Calculated properties

PBE predicts that cubic lithium sulfide has a volume of 15.4 Å³/atom. Experiment gives it a volume of 15.62 Å³/atom (diffraction).
PBE predicts that Cu6InBi in Pmm2 (+3% biaxial strain in the (001) plane) has a strain normal to the (001) plane of -4.057 %.
PBE gives Mn₂CoNi in Pmmm ((100) biaxial strain, ε = +2.25%) a lattice constant a of 2.493 Å, a lattice constant b of 3.635 Å, a lattice constant c of 5.136 Å, a density of 8.118 g/cm³, a mean distance to the nearest neighbour of 2.494 Å and a shortest distance from Ni to its first shell of neighbours of 2.493 Å.
HSE06 predicts that Pb₂HfTiO₆ in P4/mmm has a calculated band gap of 2.81 eV.
GFN1-xTB (tight binding) predicts that ZrTi₃N₄ in Cmmm ((001) biaxial strain, ε = -1.6%) has an energy relative to the unstrained cell of 6.353 meV/atom and a mean in-plane stress, positive in tension of -7.250 GPa.
LDA gives a sheet of Sb2Ge3O9 (+0.5% uniaxial strain in its plane, at right angles to a shortest lattice vector) an electron affinity of 2.55 eV.
PBE predicts that Co₄GeSi₃ in R3 ((0001) biaxial strain, ε = -0.75%) has an energy relative to the unstrained cell of 1.601 meV/atom and a mean in-plane stress, positive in tension of -2.923 GPa.
PET-OMat-S (machine-learned potential) gives γ-copper(I) bromide in F4̄3m a shear modulus (Hill average) of 12.45 GPa, a Young's modulus (Hill average) of 34.18 GPa, an elastic constant C11 of 53.86 GPa, an elastic constant C12 of 40.46 GPa, an elastic constant C44 of 18.82 GPa and a Poisson's ratio (Hill average) of 0.373. Measurements on it find a C11 of 43.5 GPa, a C12 of 34.9 GPa and a C44 of 14.7 GPa.
MACE-MPA-0 (machine-learned potential) predicts that TiGe₂TaO₆ in P4/mmm has a lowest optical phonon at the zone centre (negative if imaginary) of -200.9 cm⁻¹.
r2SCAN predicts that TaMoSeSTe₂ in P3m1 (remark: doubtful: it includes the strain energy of another functional's geometry) has a formation energy of -0.60 eV/atom.
SevenNet-l3i5 (machine-learned potential) gives Mg₃CdZn₄O₈ in Pm ([001] axis strained uniaxially by -2%) a volume of 12.8 Å³/atom.
rigid-ion Morse (force field) gives hexagonal gadolinium oxide ([11̄00] axis strained uniaxially by -3%) a volume of 15.0 Å³/atom. Measurements on unstrained Gd2O3 (Ia-3) find a volume of 15.80 Å³/atom (293 K, diffraction).
GW (G0W0@PBE) gives Ba2ZnWO6 in Fm-3m (+2.4% uniaxial strain along [110]) a calculated band gap of 4.29 eV.
SevenNet-0+D3(BJ) (machine-learned potential) predicts that magnesium sulfide in F4̄3m (+1.5% strain along [111], no Poisson relaxation) (remark: without LO-TO splitting) has a highest zone-center phonon of 304 cm-1. Experiment gives unstrained MgS (Fm-3m) a highest zone-centre phonon of 240 cm⁻¹ (infrared spectroscopy).
PBE predicts that Sc₄In₃N₇ in C2/m (+2% strain along [010], no Poisson relaxation) (remark: without LO-TO splitting) has a highest zone-center phonon of 555 cm-1.
PBE gives MgHg2ZnSe4 in I-42m a hole mass (harmonic mean over directions) of 0.128 m_e.
PBE+U gives PbNi₃Sn₄O₁₂ in Im3̄ a formation energy of -1.70 eV/atom.
LDA gives TiHf₂NbO₈ in Cmm2 (+3% shear deformation between [001] and [100]) a mean distance to the nearest neighbour of 1.993 Å, a shortest distance from Nb to its first shell of neighbours of 1.970 Å and a longest distance from Nb to its first shell of neighbours of 2.026 Å.
PBE predicts that InGa₂Al₃N₆ in P3m1 (-2.4% biaxial strain in (101̄0), no Poisson relaxation) has a mean distance to the nearest neighbour of 1.904 Å, a shortest distance from Ga to its first shell of neighbours of 1.940 Å and a longest distance from Ga to its first shell of neighbours of 1.949 Å.
PET-OMAD-S (machine-learned potential) predicts that TaV₂CN₂ in Amm2 ((001) biaxial strain, ε = -1.6%) has an energy relative to the unstrained cell of 10.32 meV/atom and a mean in-plane stress, positive in tension of -11.89 GPa.
PBE predicts that BaMn2O3 in Cmmm has a density of 5.120 g/cm³, a mean distance to the nearest neighbour of 2.092 Å, a lattice constant a of 4.026 Å, a lattice constant b of 11.91 Å, a lattice constant c of 3.995 Å and a mean distance from the Ba site to its 8 nearest neighbours of 2.855 Å.
PBE predicts that ZrTi₃O₈ in C222 (+3.6% shear deformation between [100] and [010]) (remark: doubtful: the cells may differ in a second way, such as a distortion that only some of them made, so their differences needn't come from the stated change) has a mean distance to the nearest neighbour of 1.932 Å.
PET-OMat-S (machine-learned potential) gives Hg₃Se₂Te in P3m1 (remark: without LO-TO splitting) a highest zone-center phonon of 158 cm-1.
CHGNet 0.3.0 (machine-learned potential) predicts that LaCuSTe in P21/c (+1.5% biaxial strain in the (010) plane, other dimensions held) has an energy relative to the unstrained cell of 3.643 meV/atom and a mean in-plane stress, positive in tension of 1.530 GPa.